Computed values

[r²SCAN] TlK₂AsCl₆ [R3]: theoretical energy gap = 2.50 eV
[r²SCAN] GaMnV [I4mm], in the VMnAl lattice: average nearest-neighbor distance ⟨dNN⟩ = 2.456 Å, average Ga-site bond length (14 nearest neighbors) = 2.736 Å
[r2SCAN+rVV10] Ag₃Nb₄ [P6/mmm] (remark: doubtful: it includes the strain energy of another functional's geometry): formation energy = 0.31 eV/atom
[r²SCAN] W2CoRh [Pmm2]: intrinsic resistivity at 300 K = 16.5 μΩ cm
[GGA-PBEsol] AlKS₂ [I4̄m2]: electron band mass = 0.41 m₀
[PET-OMAD-S+D3(BJ) (machine-learned potential)] SrBr₂ (strontium bromide) [Pnma]: volume per atom = 31.8 Å3/atom; vs measured: volume 37.65 Å³/atom (diffraction)
[GGA-PBEsol] hexagonal tantalum diboride: D(E) averaged from about 0.4 eV below to about 0.4 eV above EF = 0.327 states/eV per atom
[GGA-PBEsol] CaTiO₃ (calcium titanate) [R3̄]: volume per atom = 11.9 Å3/atom; vs measured: CaTiO3 (Pnma): volume 11.18 Å³/atom (diffraction)
[r2SCAN+D4] LiLa2CuO2S2 [P-4m2], -0.8% biaxial strain in the (100) plane: total (electronic + ionic) dielectric constant = 17.3
[r²SCAN] orthorhombic cesium lead bromide, uniaxial strain ε = -2.4% along [100] (remark: without LO-TO splitting): maximum zone-center phonon frequency (no LO-TO splitting) = 148 1/cm
[revM06] AgYNa₂I₅Br [P1]: theoretical energy gap = 5.82 eV
[r²SCAN] Ga₅InAs₆ [P3m1]: directionally averaged hole effective mass (harmonic mean) = 0.144 m₀